First-principles data

Calculations on InGaSTe [Pm] (+2% biaxial strain in the (001) plane) with DSH yield a theoretical band gap of 1.58 eV.
With MGGAC, we obtain for ordered Al0.25In0.75P [No. 215] (ε = -3% along [111], all other strain components zero) a theoretical band gap of 2.17 eV. As measured, Al0.25In0.75P (alloy, P63mc) has a band gap of 2.05 eV (nanostructure, 300 K, cathodoluminescence).
Calculations on LuNbO4 (lutetium niobate) [No. 125] with mBEEF yield a theoretical band gap of 4.03 eV.
Calculations on VInO2 [R-3m] with HSE06 yield a theoretical band gap of 0.00 eV.
Calculations on At3BrHf4N4 [No. 42] with HSE06+D3(BJ) yield a theoretical band gap of 2.09 eV.
Calculations on Cl6KMo [No. 148] with v2-sregTM yield a theoretical band gap of 0.00 eV.
With r2SCAN+D3(BJ)-ATM, we obtain for ordered In0.2Al0.8Sb0.2As0.8 [No. 44] (+1.5% biaxial strain parallel to (001), zero out-of-plane strain) a theoretical band gap of 1.26 eV.
Calculations on Ag2S (silver sulfide) [No. 63] with r2SCAN (remark: doubtful) yield a theoretical band gap of 1.55 eV. Experimentally, Ag2S (monoclinic phase I (distorted anti-PbCl2 type), P21/c) has a band gap of 0.9 eV (synchrotron IR transmission).